Simulation summary

With HSE06, we obtain for Bi substituting for Mg in MgLaNO (Pca21) (1 in 8) a calculated maximum bandgap in the neighbourhood of the Fermi energy of 1.985 eV and a calculated highest occupied to lowest unoccupied eigenvalue gap of 0.000 eV.
Calculations on Ti substituting for V in scheelite-type YVO4 (I41/a) (1 in 4) with HSE06 yield a calculated maximum bandgap in the neighbourhood of the Fermi energy of 3.524 eV, a calculated highest occupied to lowest unoccupied eigenvalue gap of 0.215 eV, a net μ_spin per cell of 1 μB and a highest spin moment of any atom of 0.342 μB. When undoped YVO4 (zircon, I41/amd) is measured, the band gap is 3.8 eV (single crystal, optical absorption and reflectance).
With LDA, we obtain for a Ga substitutional on Ge (Ga_Ge) in monoclinic SrGeBr₄ (C2) (1 of 6 replaced) a calculated maximum bandgap in the neighbourhood of the Fermi energy of 1.579 eV and a calculated highest occupied to lowest unoccupied eigenvalue gap of 0.295 eV.
Calculations on orthorhombic strontium selenite (Pnma) with HSE06 yield a calculated maximum bandgap in the neighbourhood of the Fermi energy of 5.361 eV and a calculated highest occupied to lowest unoccupied eigenvalue gap of 5.361 eV.
Calculations on a Ba substitutional on Y (Ba_Y) in perovskite lanthanum yttrium oxide (1 of 8 replaced) with HSE06 yield a calculated maximum bandgap in the neighbourhood of the Fermi energy of 3.685 eV, a calculated highest occupied to lowest unoccupied eigenvalue gap of 1.978 eV, a net μ_spin per cell of 1 μB and a highest spin moment of any atom of 0.502 μB.
With DSH, we obtain for trigonal ordered Rb₀.₅K₁.₅NaAs (P3m1) a calculated maximum bandgap in the neighbourhood of the Fermi energy of 1.152 eV and a calculated highest occupied to lowest unoccupied eigenvalue gap of 1.152 eV.
With HSE06, we obtain for a Zn substitutional on Cu (Zn_Cu) in rhombohedral CuK₅Sb₂ (R3̄m) (1 of 4 replaced) a calculated maximum bandgap in the neighbourhood of the Fermi energy of 1.150 eV and a calculated highest occupied to lowest unoccupied eigenvalue gap of 0.000 eV.
With AM05, we obtain for tetragonal AlGa₂PSb₂ (I4̄m2) a calculated maximum bandgap in the neighbourhood of the Fermi energy of 0.486 eV and a calculated highest occupied to lowest unoccupied eigenvalue gap of 0.486 eV.
Calculations on Pb substituting for Sb (site 4 of 5) in BeSb2 (C2/c) (3.12% Pb) with HSE06 (remark: doubtful) yield a calculated maximum bandgap in the neighbourhood of the Fermi energy of 0.399 eV and a calculated highest occupied to lowest unoccupied eigenvalue gap of 0.000 eV.
With HSE06+D3(BJ), we obtain for Br substituting for Se (next to 1 Hf and 2 Sn) in Hf2ZrSn2Se10 (P-1) (1 in 20) a calculated maximum bandgap in the neighbourhood of the Fermi energy of 0.399 eV and a calculated highest occupied to lowest unoccupied eigenvalue gap of 0.000 eV.
With HSE06, we obtain for the neutral In self-interstitial (Inᵢ) in monoclinic ordered In₀.₅GaAl₀.₅S₃ (C2/c) (40-site supercell) a calculated maximum bandgap in the neighbourhood of the Fermi energy of 1.290 eV and a calculated highest occupied to lowest unoccupied eigenvalue gap of 0.000 eV.
With B1WC, we obtain for tetragonal lead titanate (remark: doubtful: it relaxed to a cell whose proportions differ from the given one's by over 8%) a calculated maximum bandgap in the neighbourhood of the Fermi energy of 2.985 eV and a calculated highest occupied to lowest unoccupied eigenvalue gap of 2.985 eV.